In experiments on FeCaO2 (P4/mmm), a = 3.891, c = 3.354 Å (diffraction).
Q: What does DFT (PBE) give for infinite-layer FeCaO2 (space group #123)?
A: The unit cell dimension a is 3.858 angstrom, the lattice parameter c is 3.210 angstrom, the volumetric mass density is 4.447 g/cm³ and the mean nearest-neighbor separation is 2.074 angstrom.

Q: What does DFT (PBE) give for monoclinic Ni2CoFe3 (space group #12) (+2% uniaxial strain along [001])?
A: The density of electronic states g(E) within roughly 0.2 eV on either side of the Fermi level is 0.904 states/eV per atom, the electron spin polarization in an energy window around E_F is -60.64 %, the maximum local spin moment is 2.631 Bohr magnetons, the E_strained − E_unstrained is 2.818 meV atom⁻¹ and the σ (uniaxial, tension positive) is 3.688 GPa.

Q: What does r2SCAN meta-GGA give for monoclinic PbSrTl2I6 (space group #12) (-4.5% biaxial strain in the (001) plane)?
A: The unit cell dimension a is 14.65 angstrom, the lattice parameter b is 4.489 angstrom, the lattice parameter c is 12.44 angstrom, the volumetric mass density is 5.952 g/cm³, the mean nearest-neighbor separation is 3.263 angstrom and the shortest I–neighbor distance in the first coordination shell is 3.189 angstrom.

Experiment gives FeTe (P4/nmm) an ordered moment of 2 μB (for Fe, approximate, slightly off-stoichiometric).
Task: estimate the DFT-LDA result for tetragonal FeTe.
Answer: density of electronic states g(E) within roughly 0.2 eV on either side of the Fermi level 1.059 states/eV per atom, Fermi velocity averaged over the Fermi surface 2.454 10⁵ m/s, electron spin polarization in an energy window around E_F -42.29 %, maximum local spin moment 1.377 Bohr magnetons and Poisson's ratio (Hill) 0.313

Task: estimate the r2SCAN meta-GGA result for CaAgCoAs2 (space group I-4m2) (-0.5% biaxial strain in the (001) plane).
Answer: density of electronic states g(E) within roughly 0.4 eV on either side of the Fermi level 0.460 states/eV per atom and maximum local spin moment 1.743 Bohr magnetons

In experiments on HgTe (zinc blende, F-43m), the highest zone-centre phonon is 116 cm⁻¹ (film, 1.5 K, resonant Raman scattering).
Task: estimate the r2SCAN meta-GGA result for cinnabar-type HgTe (+1.5% biaxial strain in the (0001) plane) (remark: without LO-TO splitting).
Answer: maximum zone-center phonon frequency (no LO-TO splitting) 179 cm⁻¹

Experiment gives Ti (Im-3m) a density of 4.35 g/cm³ (β (bcc)) and a = 3.31 Å (bcc, high-temperature allotrope).
Task: estimate the DFT (PBE) result for body-centered cubic Ti.
Answer: volumetric mass density 4.632 g/cm³, mean nearest-neighbor separation 2.814 angstrom, unit cell dimension a 3.250 angstrom and Ti-site bond length averaged over the 8 nearest neighbours 2.814 angstrom

Task: estimate the DFT (PBEsol) result for tetragonal YAuCs2I6 (space group #123).
Answer: computed energy band gap 0.00 eV

Q: What does DFT (PBEsol) give for monoclinic Ni3Co3GeSi2 (space group #6)?
A: The volumetric mass density is 7.942 g/cm³, the mean nearest-neighbor separation is 2.273 angstrom, the unit cell dimension a is 5.851 angstrom, the lattice parameter b is 3.348 angstrom, the lattice parameter c is 5.912 angstrom and the interaxial angle β in the conventional cell is 119.6 °.

Q: What does DFT (PBE) give for monoclinic CrVLi2O4 (space group #12) (+3% uniaxial strain along [001], other dimensions held)?
A: The magnetic moment per atom is 0.00 μB/atom.

Task: estimate the PBE+D3(BJ) result for a 2D slab of GaIn2Se4.
Answer: density of electronic states g(E) within roughly 0.2 eV on either side of the Fermi level 0.420 states/eV per atom

Task: estimate the DFT (PBEsol) result for trigonal NbHf2N3 (space group #164) (+1.5% uniaxial strain along [0001]).
Answer: unit cell dimension a 3.140 angstrom, lattice parameter c 7.807 angstrom, volumetric mass density 12.26 g/cm³, mean nearest-neighbor separation 2.217 angstrom, shortest Nb–neighbor distance in the first coordination shell 2.236 angstrom and longest center-to-vertex distance in the Nb coordination polyhedron 2.236 angstrom